First-principles data

Ba3ZrTi2O9 (P4mm), under 10 GPa by PBEsol → volume 13 Å3/atom
K2AgInCl6 (Fm-3m) by PBEsol → volume 27 Å3/atom
Mn3Co20B6 (Fm-3m) by PBE → net magnetic moment μ 1.0 μ_B/atom [expt.: Mn3Co20B6 (alloy, Fm-3m): saturation moment per atom 0.6931 μB (6 K, SQUID magnetometry)]
In2TeSe (Cm) by PBE+D3(BJ) → distance from indium to the closest atom in its first coordination shell 2.699 Å, d_max from In to its first coordination shell 2.910 Å
wurtzite SiGe (P63mc) by PBE → bulk modulus B_0 74 GPa
Al2TeSe (R3m), shear strain of +2.25% between the [11-20] and [0001] directions by SevenNet-l3i5+D3(BJ) (machine-learned potential) → energy relative to the unstrained structure 0.335 meV atom⁻¹, shearing stress (τ) 0.164 GPa
CoPtCu (P3m1), (0001)-plane biaxial strain: +1.6%, cell clamped out of plane by PBEsol → ⟨d_NN⟩ 2.547 Å, distance from platinum to the closest atom in its first coordination shell 2.618 Å, d_max from Pt to its first coordination shell 2.692 Å
CuZn2GaS4 (I-42m), [001] axis strained uniaxially by +1% by PBEsol → harmonic mean of the directional hole effective masses 0.407 m_e